First-principles data

Formula  Space group  Case  Functional  Result  experiment
inverse Heusler Fe2CoSi  F-43m  -  r2SCAN, quasi-harmonic to first order  mean linear thermal expansion at 300 K by r2SCAN 10.9 10⁻⁶/K; mean linear thermal expansion from 300 to 1000 K by r2SCAN 12.4 10⁻⁶/K; mean Grüneisen parameter at 300 K by r2SCAN 2.01; thermal pressure coefficient at 300 K by r2SCAN 6.84 MPa/K  -
TiBeB  P63/mmc  -  r²SCAN  density 3.85 g/cm³; energy above competing phases 99 meV/atom; states at Fermi level 0.44 per eV per atom  -
MoTcSb  F-43m  -  r²SCAN  density 9.15 g/cm³; cohesive energy 4.78 eV/atom; states at Fermi level 0.19 per eV per atom  -
tantalum borate (TaBO4)  I41/amd  -  r²SCAN  electronic permittivity 4.77  -
Li2Ca3AgPb3  P-6m2  -  r²SCAN  net magnetic moment 0.00 μB/atom  -
LaBi2S4Br  C2/m  -  HSE  calculated band gap 2.06 eV  -
NbO2I  C2/c  no spin  r2SCAN+rVV10  volume 19.3 Å³/atom  -
aluminum triiodide (AlI3)  P21/c  -  r2SCAN+rVV10  volume 40.9 Å³/atom  volume 41.17 Å³/atom (diffraction)